First-principles data

- ZnAl2O4 spinel (Fd-3m), +0.5% uniaxial strain along [110]: r²SCAN volume 9.4 Å³/atom [observed: unstrained ZnAl2O4 (Fd-3m): volume = 9.44 Å³/atom (diffraction)]